Simulation summary

scheelite lutetium orthovanadate(101) surface, 4.5 Å thick layer; HSE12s; theoretical energy gap: 5.5 eV [measured: bulk LuVO4 (I41/amd): band gap = 3.79 eV (normal-incidence reflectance maximum)]
Nb6PtGa (I4/mmm); HSE06 hybrid DFT; theoretical energy gap: 0.0 eV
Rh$_{3}$Cu(11$\bar{2}$0) surface (R$\bar{3}$m), 13.3 Å thick layer; HSE06 hybrid DFT; theoretical energy gap: 0.0 eV
Cs$_{2}$TlAs(010) surface (P2$_{1}$/m), 7.5 Å thick layer; GGA-PBEsol; theoretical energy gap: 0.6 eV
CsCl-type YbIr(110) surface, 9.3 Å thick layer; HSE06 hybrid DFT; theoretical energy gap: 0.0 eV
Ti5Mo3 (P4/mmm), (110) surface, 4.5 Å film; HSE06 hybrid DFT; theoretical energy gap: 0.0 eV [measured: bulk Ti0.625Mo0.375 (alloy, bcc, Im-3m): band gap = 0 eV (a metal, no gap)]
Fe$_{5}$B$_{2}$(100) surface (Cmmm), 7.2 Å thick layer; GGA-PBEsol; theoretical energy gap: 0.0 eV
manganese aluminum, (100) thin film, slab thickness of about 8 Å, indexed in the ordered cell, Al atoms nearest the surface replaced with Sn; optB86b-vdW+SOC; theoretical energy gap: 0.0 eV
Ti$_{2}$Ni$_{3}$Si$_{4}$(11$\bar{2}$0) surface (P$\bar{3}$m1), 3.8 Å thick layer; GGA-PBEsol; theoretical energy gap: 0.0 eV
Ta$_{2}$NbRu$_{3}$GeSi$_{2}$ (Amm2); r2SCAN meta-GGA; theoretical energy gap: 0.0 eV
Pt3Zn2 (R-3m), (0001) surface, 10.6 Å film; BEEF-vdW; theoretical energy gap: 0.0 eV
BaAu$_{6}$Ge(10$\bar{1}$0) surface (R$\bar{3}$m), 9.8 Å thick layer; r2SCAN meta-GGA; theoretical energy gap: 0.0 eV